DFT-PBE predicts that TbNi2B2 (C2/c) has a lattice constant a of 8.408 Å, a lattice constant b of 5.294 Å, a lattice constant c of 6.847 Å and a β of the conventional cell of 126.9 °. When it is measured, a = 8.389, b = 5.245, c = 6.89 Å (diffraction, on the paper's own axes).